Computed values

compound; space group; system; functional; V/N [Å³/atom]; observed
V5RhGa2; P-4m2; -; DFT (PBEsol); 13.1; -
FrCsPtH2; P4/mmm; -; hybrid DFT (HSE06); 27.7; -
Li2TiN2; P-3m1; -; DFT (r2SCAN); 8.7; -
SrMgZnF6; P312; +1% biaxial strain parallel to (0001); hybrid DFT (HSE06); 14.2; -
NiCu4; P4_2/m; -; DFT (r2SCAN); 11.2; -
ordered GeS0.5Se0.25Te0.25; R3m; -; DFT (r2SCAN); 23.4; -
Ga2AlN2P; P6_3mc; -; r2SCAN+rVV10; 13.9; -
SnTaMoS6; P3m1; at 1.5 GPa; rev-vdW-DF2; 19.1; -
Cs3H2F; P-3m1; -; DFT (r2SCAN); 30.4; -
TiMo2AlC2; P6_3/mmc; -; hybrid DFT (HSE06); 11.9; -
coronene (C24H12); -; at 2 GPa; r2SCAN+D3(BJ); 8.5; C24H12 (P21/c) at ambient pressure: volume = 9.85 Å³/atom (diffraction)
Sr2RuCuZn6; C2/m; +2% biaxial strain parallel to (001); PET-OMat-S (machine-learned potential); 21.6; -